Calculations on In2BAs3 [No. 156] with GGA-PBE yield an average DOS within approximately ±0.2 eV of the Fermi level of 0.071 states/eV per atom, a VRH shear modulus G of 24.45 GPa, an E_VRH of 64.27 GPa, a C11 of 78.88 GPa, a C12 of 45.34 GPa and a C13 of 35.15 GPa.
Calculations on GaIn2As2Sb [No. 156] with LDA (remark: without LO-TO splitting) yield a top zone-centre optical mode of 245 1/cm.
Calculations on boron subphosphide (B6P) [No. 166] with revPBE yield an electron effective mass of 0.38 m₀.
With GGA-PBEsol, we obtain for IrCo2NiSi8 [No. 12] a calculated energy band gap of 0.0 eV.
Calculations on MoNb [No. 123] (lattice parameters set to MoNi values) with GGA-PBE (remark: doubtful) yield an average DOS within approximately ±0.2 eV of the Fermi level of 1.298 states/eV per atom.
In the lab, CoSi (P213) shows a C11 of 345.3 GPa (single crystal, 300 K), a C12 of 131.3 GPa (single crystal, 300 K) and a C44 of 118.5 GPa (single crystal, 6.5 K, sound velocities). Calculations on B20 CoSi [P213] with GGA-PBEsol yield a VRH shear modulus G of 127.8 GPa, an E_VRH of 325.9 GPa, a C11 of 405.5 GPa, a C12 of 158.9 GPa, a C44 of 131.0 GPa and a ν_H of 0.275.
Calculations on zinc-blende tin carbide with HSE yield a calculated direct gap E_g,dir of 2.688 eV.
With rSCAN, we obtain for Ca3AsSb [No. 221] ([110] axis strained uniaxially by +2.4%) a ΔE vs. the undeformed cell of 2.880 meV/atom and a stress along the uniaxial loading direction (positive for tension) of 1.236 GPa.